compound  space group  system  theory  volume [Å³ per atom]  experiment
Al4 C5 Hf1 Zr1  R3m, #160  -1% biaxial strain in the (0001) plane  DFT (PBEsol)  11.6  -
Al1 N3 Sc1 Y1  Imm2, #44  at 4 GPa  DFT (PBEsol)  11.2  -
bismuth(III) sulfide  Pnma, #62  -  PET-MAD-S 1.6+D3(BJ) (machine-learned potential)  25.0  volume 25.11 Å³/atom (diffraction)
L12 Fe3Ni  Pm-3m  -  DFT (PBE)  11.6  -